Simulation summary

compound, space group, case, measured, method, remark, result
half-Heusler TiPtSn, F-43m, -, -, GGA-PBEsol, -, static permittivity 25
tetragonal V2Sc2GeSi, "P4mm, #99", "uniaxial strain ∥ [100]: +2%, transverse dimensions constant", -, GGA-PBE, -, net moment 0.1 μB per atom
tetragonal PdFe2, "I4/mmm, #139", fixed Fe2Ni cell, -, r2SCAN meta-GGA, -, density of states within about 0.2 eV of the Fermi level 1.202 states/eV per atom; mean Fermi velocity 3.350 10⁵ m/s
orthorhombic ordered W0.5Mo0.5, "Cmmm, #65", (100) plane strained biaxially by -2%, -, MACE-MPA-0 (machine-learned potential), -, volume 15 Å³ per atom
β-AuSe, "C2/m, #12", C2/m (form 1) before relaxation, -, DFT-LDA, -, density of states within about 0.2 eV of the Fermi level 0.190 states/eV per atom
Na2InGa, F-43m, -, -, DFT-LDA, -, density of states within about 0.2 eV of the Fermi level 0.228 states/eV per atom; mean Fermi velocity 7.500 10⁵ m/s
hexagonal ordered W0.5Mo0.5Te2, "P-6m2, #187", -, -, rSCAN, -, mean electron mass 0.47 electron masses
Cs4RhCuC4, P-3m1, +3% biaxial strain in the (11-20) plane, -, GGA-PBEsol, -, volume 29 Å³ per atom
orthorhombic In2PBr, "Pmn2_1, #31", [100] axis strained uniaxially by +3%, -, HSE06@PBE, "doubtful: the k-points may have missed a band edge, or a crossing of bands", calculated band gap 0.8 eV
C, -, "isolated sheet, in-plane uniaxial ε = +4%, ⊥ shortest lattice translation, other dimensions kept constant", -, GGA-PBEsol, doubtful, work function 4.5 eV
ReMoS3Se, -, "isolated sheet, in-plane εxx = εyy = +1%", -, GGA-PBE, -, mean distance to the nearest neighbour 2.419 Å; height between the outermost atoms 3.382 Å; shortest distance from Re to its first shell of neighbours 2.376 Å; longest distance from Re to its first shell of neighbours 2.520 Å
hcp Hf, "P6_3/mmc, #194", -, -, GGA-PBEsol, without LO-TO splitting, top optical phonon 105 cm⁻¹
trigonal NiCo2Si6, "P-3m1, #164", -, -, LDA (VWN), -, density of states within about 0.2 eV of the Fermi level 0.229 states/eV per atom
trigonal Ga2InPAs2, "P3m1, #156", "uniaxial strain ∥ [11-20]: +3%, transverse dimensions constant", -, GFN1-xTB (tight binding), without LO-TO splitting, top optical phonon 322 cm⁻¹
tetragonal InZn2LiS4, "I-42m, #121", P = 0.5 GPa, -, GGA-PBE, -, volume 21 Å³ per atom
rhombohedral CrAgS2, "R3m, #160", -, "volume = 17.93 Å³/atom (4 K, diffraction)", GGA-PBE, -, volume 19 Å³ per atom
orthorhombic TaLaPb2O6, "Pmm2, #25", -, -, HSE06 hybrid DFT, -, calculated band gap 2.8 eV
W2S3Te, P3m1, -, -, PBE+D3(BJ), -, volume 19 Å³ per atom
InAl4P2As3, R3m, -1% uniaxial strain along [0001], -, GGA-PBEsol, -, volume 23 Å³ per atom
trigonal PbSi5C5Sn, "P3m1, #156", (0001) plane strained biaxially by +1.6%, -, rev-vdW-DF2, -, lattice constant a 3.170 Å; density 5.176 g/cm³; mean distance to the nearest neighbour 2.018 Å; shortest distance from Sn to its first shell of neighbours 2.257 Å; longest distance from Sn to its first shell of neighbours 2.257 Å; strain normal to the (0001) plane -0.294 %
tetragonal TiPbO3, "P4mm, #99", "biaxially strained by +2.4% in the (001) plane, cell otherwise fixed", -, HSE06 hybrid DFT, -, calculated band gap 3.0 eV
zinc-blende ZnS, "F-43m, #216", -, "Poisson's ratio = 0.29 (sphalerite, CVD material), longitudinal speed of sound = 5.31 km/s (sphalerite), transverse speed of sound = 2.776 km/s (295 K, Voigt-Reuss-Hill average of measured elastic constants), Debye temperature = 315 K (cubic, 300 K)", DFT-LDA, -, Poisson's ratio (Hill average) 0.310; longitudinal speed of sound in a polycrystal 5.606 km/s; transverse speed of sound in a polycrystal 2.940 km/s; elastic Debye temperature 370.2 K
2H-WSe2, -, -, WSe2 (P63/mmc): Young's modulus = 258.6 GPa (monolayer), GFN1-xTB (tight binding), -, shear modulus (Hill average) 40.06 GPa; Young's modulus (Hill average) 96.71 GPa; elastic constant C11 183.2 GPa; elastic constant C12 24.10 GPa; elastic constant C13 11.92 GPa
tetragonal Ta2O5, "I4/mmm, #139", -, "Ta2O5 (Amm2): band gap = 4.0 eV (powder, diffuse reflectance)", HSE06@PBE, -, calculated band gap 3.5 eV
tetragonal Tl4EuTe3, "I4/mcm, #140", -, -, PBE+U, -, lattice constant a 9.035 Å; lattice constant c 13.51 Å
trigonal ordered CdS0.5Se0.5, "P3m1, #156", fixed Hg2SSe cell, -, PET-OMat-S (machine-learned potential), -, elastic constant C44 14.92 GPa; Poisson's ratio (Hill average) 0.322; longitudinal speed of sound in a polycrystal 3.632 km/s; transverse speed of sound in a polycrystal 1.860 km/s; elastic Debye temperature 202.1 K
TiSiC2, P3m1, -, -, r2SCAN meta-GGA, doubtful: it includes the strain energy of another functional's geometry, energy of formation -0.3 eV per atom
rhombohedral Cd6Se5Te, "R3, #146", -, -, bond-order (force field), -, volume 28 Å³ per atom
cubic TiSrO3, "Pm-3m, #221", fixed CaTiO3 cell, "unstrained TiSrO3 (cubic perovskite, Pm-3m): smallest direct gap = 3.75 eV", GW (G₀W₀@PBEsol), -, calculated smallest direct gap 3.849 eV
GeSi7, Amm2, -, -, GFN1-xTB (tight binding), -, lowest optical phonon at the zone centre (negative if imaginary) 77.61 cm⁻¹
KAsGeO, R3m, -, -, GGA-PBEsol, -, energy of formation -0.3 eV per atom
ZrVPTe2, -, isolated sheet, -, DFT-LDA, doubtful, electron affinity 4.9 eV